Computed values

Within DFT-r2SCAN, Y8VNi7Bi8 (F-43m, #216) is found to have a bulk modulus of 83 GPa. Within DFT-r2SCAN, Sr2ScO3 (Immm, #71) is found to have a formation energy of -2.91 eV per atom. Co2PdNb4Te12 (C2/m) was studied in r2SCAN+rVV10, where its magnetic moment equals 0.00 μB per atom. Within DFT-HSE06, Hf11N12 (P-1, #2) is found to have a theoretical band gap of 0.00 eV. Within DFT-r2SCAN, Ti6AuZn (Pm-3, #200) is found to have a density of 7.00 g/cm³, an energy above competing phases of 10 meV/atom, a cohesive energy of 4.38 eV/atom and a states at Fermi level of 1.07 per eV per atom. a (131)-oriented NaBi5Ta4O18 surface (Cm, #8) was studied in DFT-r2SCAN, where its surface energy equals 0.95 J/m². Within DFT-r2SCAN, Sc3PN (Pnma) is found to have a formation energy of -1.51 eV per atom. LaPt2Al2 (P4/nmm, #129) was studied in DFT-r2SCAN, where its magnetic moment equals 0.00 μB per atom. The (10-10) surface of 4H-BaRhO3 (P63/mmc) was studied in DFT-r2SCAN, where its work function equals 3.45 eV. Within DFT-r2SCAN, CeFe2Si2 (I4/mmm, #139) is found to have a formation energy of -0.51 eV per atom. As measured, CaSiO3 (cubic perovskite, Pm-3m) has a bulk modulus of 236 GPa (300 K, isothermal, compression). Within r2SCAN+rVV10, CaSiO3-walstromite is found to have a bulk modulus of 87 GPa. Hf3BN2 (Immm, #71) was studied in RPBE, where its adsorption energy of H by RPBE equals -0.368 eV. zinc-blende CdS (F-43m) was studied in a fit to the RPA's screening (on r2SCAN's bands), where its inverse range of the screening equals 1.23 Å⁻¹. Within DFT-r2SCAN, Ba16Al31BO64 (P1, #1) is found to have a formation energy of -3.31 eV per atom. Within DFT-r2SCAN, a (11-1)-oriented In31RhTe16S32 surface (Cm, #8) is found to have a surface energy of 0.34 J/m². Within r2SCAN+rVV10, a (0001)-oriented InNbO3 surface (R-3, #148) is found to have a surface energy of 0.15 J/m². Within DFT-r2SCAN, CuGe12Si16P3 (P1, #1) is found to have a bulk modulus of 86 GPa. Within DFT-r2SCAN, Al2Ti7O15 (C2/m) is found to have a density of 4.17 g/cm³, an energy above competing phases of 5 meV/atom, a cohesive energy of 6.70 eV/atom and a states at Fermi level of 0.28 per eV per atom. Within DFT-r2SCAN, Mg3(PO4)2 (R-3m, #166) is found to have a magnetic moment of 0.00 μB per atom. Within DFT-r2SCAN, a (112)-oriented AgReO4 scheelite surface is found to have an adsorption energy of whole H2 in r2SCAN of -0.15 eV. Within DFT-r2SCAN, W2BeB (Amm2) is found to have a magnetic moment of 0.00 μB per atom. Within DFT (LDA), Ti4ZnGe7 (I-4m2, #119) is found to have a shear modulus of 93 GPa and a Young's modulus of 225 GPa. Experiment gives K2SO4 (Pnma) a density of 2.6673 g/cm³. Within DFT-r2SCAN, K2SO4 (Pnma) is found to have a density of 2.69 g/cm³ and a cohesive energy of 4.34 eV/atom. In the lab, SrHgO2 (P3221) shows a volume of 20.14 Å³/atom (diffraction). Within DFT-HSE06, SrHgO2 (R-3m, #166) is found to have a volume of 20.4 Å³ per atom.